formula  method  remark  highest-frequency Γ mode without LO–TO splitting [cm⁻¹]  expt.
hausmannite (Mn3O4)  LAK  without LO-TO splitting  634  highest zone-centre phonon = 660 cm⁻¹ (tetragonal spinel, single crystal, 300 K, Raman scattering)
cubic GaP  BEEF-vdW  without LO-TO splitting  342  highest zone-centre phonon = 364.2 cm⁻¹ (far-infrared ellipsometry)